{"formula": "CoIrSrSi₂", "sg": "I4̄m2, #119", "xc": "SevenNet-0 (machine-learned potential)", "softest optical mode frequency at q = 0 (negative if unstable) [cm-1]": 95.06}
{"formula": "SrTeO₄", "sg": "Pbcn, #60", "case": "(001) surface plane, 7.6 Å slab", "xc": "r²SCAN", "γ_surf [J/m2]": 0.92}
{"formula": "ε-FeSi", "sg": "P2₁3, #198", "case": "sodium at the iron position (NaFe), sublattice concentration 1/16", "xc": "r²SCAN", "remark": "doubtful: the cells may be in different spin or electronic states, so their differences needn't come from the stated change", "substitutional energy [eV]": 3.27}
{"formula": "NbV5W4", "sg": "P4/mmm", "case": "(101) surface, 12.0 Å film", "xc": "N12", "mean density of states in a window of roughly ±0.2 eV centred on E_F [states/eV per atom]": 0.999}
{"formula": "AgSbO3", "sg": "C2/m", "case": "neutral O vacancy (site 2 of 2), 30-atom cell, from the pure elements", "xc": "HSE06", "remark": "doubtful: it includes the strain energy of another functional's geometry", "defect formation energy [eV]": 3.22}
{"formula": "GaAu₂MgBa", "sg": "I4̄m2, #119", "case": "(100) surface plane, 4.4 Å slab", "xc": "vdW-DF-C09", "remark": "doubtful", "mean density of states in a window of roughly ±0.2 eV centred on E_F [states/eV per atom]": 0.423}
{"formula": "InCdAsS", "sg": "R3m, #160", "case": "(112̄0) surface plane, 8.5 Å slab", "xc": "PET-MAD-S 1.6+D3(BJ) (machine-learned potential)", "γ_surf [J/m2]": 0.60}
{"formula": "CuBaSeF", "sg": "P4/nmm, #129", "case": "(100) surface plane, 6.2 Å slab", "xc": "r²SCAN", "ionization potential [eV]": 3.09, "experiment": "CuBaSeF (P4/nmm): ionisation energy 5.17 eV (film, XPS/UPS)"}
{"formula": "CdTlRbSe₂", "sg": "C2/m, #12", "case": "phosphorus at the selenium position (PSe) (3-fold site), sublattice concentration 1/12", "xc": "HISS", "remark": "doubtful", "computed largest energy gap near the Fermi level [eV]": 1.192}
{"formula": "Ta₂CuO₆", "sg": "P1̄, #2", "case": "(001) surface plane, 11.9 Å slab", "xc": "HSE12s", "remark": "not the ground state", "net magnetic moment μ [μB per atom]": 0.11}
{"formula": "NiSi₂", "case": "(311) surface slab, around 15 angstroms thick, outermost silicon swapped out for germanium", "xc": "PBEsol", "mean density of states in a window of roughly ±0.2 eV centred on E_F [states/eV per atom]": 0.199}
{"formula": "Ni₂RuW₂Si₄", "sg": "P3m1, #156", "xc": "SevenNet-0 (machine-learned potential)", "remark": "doubtful: it relaxed to a cell whose proportions differ from the given one's by over 8%", "softest optical mode frequency at q = 0 (negative if unstable) [cm-1]": -41.02}